| formula | space group | lab value | method | remark | result |
|---|---|---|---|---|---|
| monoclinic ZrO(SO4) | C2/c, #15 | - | DFT-HSE06 | - | calculated minimum direct energy gap 5.87 eV; calculated electronic band gap Eg with SOC included 5.85 eV |
| hcp Xe | P63/mmc | Xe (Fm-3m): band gap 9.3 eV (exciton series limit in absorption and reflection) | DFT-HSE06 | - | calculated minimum direct energy gap 7.40 eV; calculated electronic band gap Eg with SOC included 6.93 eV; calculated minimum direct band gap with spin-orbit coupling 6.93 eV |
| monoclinic C6H8N4O6S2 | C2/c, #15 | - | DFT-HSE06 | - | calculated minimum direct energy gap 4.84 eV; calculated electronic band gap Eg with SOC included 4.82 eV |
| rhombohedral NiAuF6 | R-3, #148 | - | DFT-HSE06 | - | calculated minimum direct energy gap 2.21 eV; calculated electronic band gap Eg with SOC included 1.92 eV |
| Ba2Bi2CuMgF14 | C2/c | - | DFT-HSE06 | - | calculated minimum direct energy gap 4.80 eV; calculated electronic band gap Eg with SOC included 4.76 eV |
| rhombohedral Ba6SnNb4O18 | R-3m, #166 | - | DFT-HSE06 | - | calculated minimum direct energy gap 4.77 eV; calculated electronic band gap Eg with SOC included 4.76 eV; calculated minimum direct band gap with spin-orbit coupling 4.76 eV |
| rhombohedral Na2TlAlF6 | R3, #146 | - | DFT-HSE06 | - | calculated minimum direct energy gap 6.24 eV; calculated electronic band gap Eg with SOC included 5.87 eV; calculated minimum direct band gap with spin-orbit coupling 6.02 eV |
| monoclinic Cs2GeH4 | P21/m, #11 | - | DFT-HSE06 | - | calculated minimum direct energy gap 3.07 eV; calculated electronic band gap Eg with SOC included 3.03 eV |
| monoclinic LiGaAs2O7 | C2, #5 | - | GW (G0W0@r2SCAN) | - | calculated minimum direct energy gap 6.23 eV; renormalisation factor Z at the valence-band maximum 0.78; Z factor at the conduction band edge 0.84; calculated electronic band gap Eg with SOC included 6.16 eV; calculated minimum direct band gap with spin-orbit coupling 6.24 eV |
| monoclinic C8H10CdClN5O2S2 | P21, #4 | - | DFT-HSE06 | - | calculated minimum direct energy gap 3.27 eV; calculated electronic band gap Eg with SOC included 3.27 eV |
| monoclinic TbO(OH) | - | - | DFT-HSE06 | 4f levels left out | calculated minimum direct energy gap 5.69 eV |
| orthorhombic Ba2ScAlTe5 | Cmc21, #36 | - | DFT-HSE06 | - | calculated minimum direct energy gap 1.82 eV; calculated electronic band gap Eg with SOC included 1.38 eV; calculated minimum direct band gap with spin-orbit coupling 1.54 eV |
| monoclinic CsP2AtO8 | C2/m, #12 | - | DFT-HSE06 | - | calculated minimum direct energy gap 4.55 eV; calculated electronic band gap Eg with SOC included 2.84 eV; calculated minimum direct band gap with spin-orbit coupling 2.92 eV |
| rhombohedral Cs3Ho3US8 | R-3m, #166 | - | DFT-HSE06 | 4f levels left out | calculated minimum direct energy gap 2.62 eV |
| K2WO4 | C2/m | - | DFT-HSE06 | - | calculated minimum direct energy gap 6.40 eV; calculated electronic band gap Eg with SOC included 6.20 eV; calculated minimum direct band gap with spin-orbit coupling 6.40 eV |
| orthorhombic C6H4CoN4O2 | P212121, #19 | - | DFT-HSE06 | - | calculated minimum direct energy gap 3.80 eV |